DFT results

[DFT (LDA)] cubic MgPdBi (F-43m): atomic volume = 21.6 Å³ per atom
[DFT-PBEsol] cubic potassium calcium trifluoride: atomic volume = 17.1 Å³ per atom
[DFT (LDA)] cubic metallic lithium (Im-3m), (111) in-plane biaxial strain of -1.5%: atomic volume = 18.1 Å³ per atom; vs expt.: unstrained Li (Im-3m): volume = 21.61 Å³/atom (293 K, diffraction)
[PET-OMAD-S (machine-learned potential)] hexagonal RuIr (P-6m2): atomic volume = 13.7 Å³ per atom
[LAK] tetragonal ordered Mg0.5Zn0.5Te (P-4m2): atomic volume = 32.4 Å³ per atom
[vdW-DF] monoclinic Ga2AlP2N (Cm): atomic volume = 18.2 Å³ per atom
[DFT (r2SCAN)] orthorhombic LiC (Immm), under 4 GPa pressure: atomic volume = 10.7 Å³ per atom; vs expt.: LiC (Immm) at ambient pressure: volume = 11.99 Å³/atom (diffraction)
[rev-vdW-DF2] cubic La3PbTe4 (Pm-3m): atomic volume = 34.8 Å³ per atom
[DFT-PBEsol] antifluorite Li2S (Fm-3m), +1.5% biaxial strain in the (110) plane (remark: doubtful): atomic volume = 15.4 Å³ per atom; vs expt.: unstrained Li2S (Fm-3m): volume = 15.62 Å³/atom (diffraction)
[DFT-PBEsol] fluorite-type germanium oxide: atomic volume = 9.1 Å³ per atom; vs expt.: GeO2 (P42/mnm): volume = 9.26 Å³/atom (diffraction)
[DFT (LDA)] diamond-cubic Ge (Fd-3m): atomic volume = 22.3 Å³ per atom; vs expt.: volume = 22.64 Å³/atom (298 K, diffraction)
[DFT-PBEsol] delafossite copper(I) gallium oxide (R-3m): atomic volume = 10.9 Å³ per atom; vs expt.: volume = 11.32 Å³/atom (diffraction)
[PET-OMAD-S (machine-learned potential)] cubic perovskite rubidium magnesium trifluoride (Pm-3m): atomic volume = 13.4 Å³ per atom
[DFT (r2SCAN)] gray tin (elemental tin): atomic volume = 35.4 Å³ per atom; vs expt.: volume = 34.19 Å³/atom (diffraction)
[DFT-PBEsol] CdSe (Fm-3m): atomic volume = 22.4 Å³ per atom; vs expt.: CdSe (P63mc): volume = 28.05 Å³/atom (diffraction)
[DFT (LDA)] cubic CrW (Pm-3m): atomic volume = 13.2 Å³ per atom
[DFT-PBEsol] B1 lead sulphide, (001) in-plane biaxial strain of +1%: atomic volume = 26.2 Å³ per atom; vs expt.: unstrained PbS (Fm-3m): volume = 26.15 Å³/atom (diffraction)
[rSCAN] tetragonal PbSiGe2 (P-4m2): atomic volume = 26.2 Å³ per atom
[Stillinger-Weber (force field)] zinc-blende ZnS (F-43m), (001) in-plane biaxial strain of +3%: atomic volume = 20.2 Å³ per atom; vs expt.: unstrained ZnS (F-43m): volume = 19.09 Å³/atom (diffraction)
[PBE+D3(BJ)] trigonal AgAl3 (P-3m1): atomic volume = 16.1 Å³ per atom
[r2SCAN+D3(BJ)] orthorhombic carborundum (Cmmm): atomic volume = 14.3 Å³ per atom; vs expt.: SiC (R3m): volume = 10.33 Å³/atom (diffraction)
[DFT-PBE] tetragonal lithium calcium germanate (I-42m), (001) in-plane biaxial strain of +3%: atomic volume = 11.6 Å³ per atom; vs expt.: unstrained Li2CaGeO4 (I-42m): volume = 10.89 Å³/atom (diffraction)
[DFT-PBEsol] hexagonal AuAg2Sn (P-6m2): atomic volume = 18.8 Å³ per atom
[PET-OMAD-S (machine-learned potential)] tetragonal ordered BaMo0.5W0.5O4 (I-4): atomic volume = 16.5 Å³ per atom
[DFT-PBE] hexagonal rhenium diboride (P63/mmc): atomic volume = 9.2 Å³ per atom; vs expt.: volume = 9.08 Å³/atom (diffraction)
[DFT (r2SCAN)] trigonal TaTiC (P3m1): atomic volume = 13.4 Å³ per atom
[PET-OMAD-S+D3(BJ) (machine-learned potential)] AlSb (F-43m): atomic volume = 28.2 Å³ per atom; vs expt.: volume = 28.86 Å³/atom (diffraction)
[MACE-MPA-0 (machine-learned potential)] LiAlO2 (I41/amd): atomic volume = 8.1 Å³ per atom; vs expt.: LiAlO2 (P41212): volume = 10.52 Å³/atom (diffraction)
[SevenNet-0 (machine-learned potential)] cubic dicobalt phosphide (Fm-3m): atomic volume = 11.5 Å³ per atom; vs expt.: Co2P (Pnma): volume = 10.92 Å³/atom (diffraction)
[PET-OMat-S+D3(BJ) (machine-learned potential)] half-Heusler lithium zinc arsenide (F-43m), (001) in-plane biaxial strain of -1%: atomic volume = 16.5 Å³ per atom
[DFT (LDA)] B20 ruthenium monosilicide: atomic volume = 12.8 Å³ per atom
[DFT-PBE] trigonal HfWC (P3m1): atomic volume = 14.1 Å³ per atom